DFT results

The point defect Alᵢ in ordered InAs₀.₅P₀.₅ (space group P4̄m2) was studied in r2SCAN+rVV10, where its difference in total cell magnetic moment (with minus without one interstitial Al atom) equals 0.00 Bohr magnetons.

Within r²SCAN, Mn₅Pd (space group Cmmm) is found to have a formation energy per atom of -0.17 eV/atom.

In the lab, CrF3 (R-3c) shows an ordered moment of 3 μB (rhombohedral VF3 type, for Cr, neutron diffraction). Within r2SCAN+rVV10, CrF₃ (space group R3̄c) is found to have a maximum local moment m_max of 2.37 Bohr magnetons, a magnetization of 0.00 T and a magnetic energy difference ΔE = E_other − EFM (lowest-energy other order) of -9 meV per magnetic atom.

Ru₂B₃ (space group P6₃/mmc) was studied in r²SCAN, where its shear modulus G equals 189 GPa and its elastic modulus (E) equals 474 GPa.

MgCdZn₂S₄ (space group I4̄2m) was studied in r²SCAN, where its density equals 3.79 g/cm³, its energy relative to competing phases equals 25 meV atom⁻¹ and its cohesive energy (E_coh) equals 3.28 eV/atom.

a Sc₂Ni₃Ir(202̄5) slab (space group R3̄m) (non-spin-polarized) was studied in r²SCAN, where its WF equals 3.67 eV.

Within r²SCAN, LiNiPt2O6 (space group C2/m) is found to have a volume of 11.5 Å³/atom.

stannite Cu2CdSnSe4 (space group I-42m) was studied in r2SCAN+rVV10, where its net magnetic moment μ equals 0.00 μB per atom.

Within r²SCAN, Mn₆Co₆Ga₃Ge (space group R3̄m) is found to have a volume of 12.1 Å³/atom.

Within r²SCAN, Pd₆ZnBi (space group P4/mmm) is found to have a density of 11.95 g/cm³, an energy relative to competing phases of 19 meV atom⁻¹, a cohesive energy (E_coh) of 3.84 eV/atom and a density of states at the Fermi level of 0.73 per eV per atom.

Within r²SCAN, Sc2TiCo5B2 (space group P4/mbm) is found to have a B0 of 178 GPa.

Within HSE, ordered CdTe₀.₂S₀.₈ (space group Cm) is found to have a net magnetic moment μ of 0.00 μB per atom.

BiAs (space group R3m) was studied in r²SCAN, where its net magnetic moment μ equals 0.00 μB per atom.

a Hf₅Ga₃(101̄0) slab (space group P6₃/mcm) was studied in r²SCAN, where its WF equals 4.77 eV.

Eu₄Sb₂O (space group I4/mmm) was studied in r2SCAN+rVV10, where its shear modulus G equals 32 GPa and its elastic modulus (E) equals 80 GPa.

a NiOsSb₄(110) slab (space group P2/m) (slab: large) was studied in RPBE, where its H adsorption energy (RPBE) equals -0.39 eV.

PbTm₂S₄ (space group Pnma) was studied in r2SCAN+rVV10, where its density equals 6.80 g/cm³ and its energy relative to competing phases equals -18 meV atom⁻¹.

As measured, LaInO3 (Pnma) has a linear thermal expansion coefficient of 8.4 10⁻⁶/K (polycrystal, 300 to 1100 K, quartz dilatometer). Within r²SCAN, orthorhombic LaInO3 (space group Pnma) is found to have a direction-averaged CLTE at 300 K (full QHA with r2SCAN) of 8.1 ppm/°C and a percentage of the positive CTE contribution offset by negative-Grüneisen modes at 300 K (r2SCAN) of 0.00 %.

MnAu₂ (space group I4/mmm) was studied in r²SCAN, where its shear modulus G equals 33 GPa and its elastic modulus (E) equals 91 GPa.

Within r²SCAN, MnCo₄Ge₆ (space group I4̄2m) is found to have a shear modulus G of 72 GPa and an elastic modulus (E) of 187 GPa.

Within r²SCAN, Hf₂CN (space group R3̄m) is found to have a formation energy per atom of -1.53 eV/atom.

Within r2SCAN+U, CuMn₂O₅ (space group C2/c) is found to have a density of 5.44 g/cm³ and an energy relative to competing phases of 82 meV atom⁻¹.

Within r²SCAN, KSr₂Si₄O₁₀F (space group P2₁/c) is found to have a density of 3.21 g/cm³, an energy relative to competing phases of -8 meV atom⁻¹ and a cohesive energy (E_coh) of 6.08 eV/atom.

Within r²SCAN, D8₈ Mn₅Si₃ is found to have a net magnetic moment μ of 1.75 μB per atom.